DFT results

orthorhombic CuInZrSe2S(100) surface in Pnma / r²SCAN+rVV10 / valence band maximum below the vacuum level: 4.5 eV
Mg3Ta8Os3Ir5Al3Sn5 in R3m / r2SCAN / mean atomic volume: 18 Å³ per atom
alpha-HgS / r²SCAN+rVV10 / ΔHf: -0.2 eV per atom; vs expt.: formation enthalpy -13.9 kcal/mol (cinnabar, 298 K)
orthorhombic KB3CN2 in Amm2 / r2SCAN / mass density: 2.03 g/cm^3 / signed distance to the hull of all other phases (positive above): -34 meV/atom / energy of cohesion: 6.15 eV per atom
orthorhombic CsBa2Au3(010) surface in Cmcm / r2SCAN / vacuum work function: 1.4 eV
rhombohedral Ca2Mg2As2Se in R-3m / r2SCAN / net magnetization: 0.0 μ_B/atom
orthorhombic LuSeCl(001) surface in Pmmn / r²SCAN+D4 / valence band maximum below the vacuum level: 6.4 eV
rock-salt NiO / r²SCAN, at 300 K with vibrations / V(300 K) from r2SCAN with phonon contributions: 9.13 Å³ per atom; vs expt.: volume 9.08 Å³/atom (diffraction)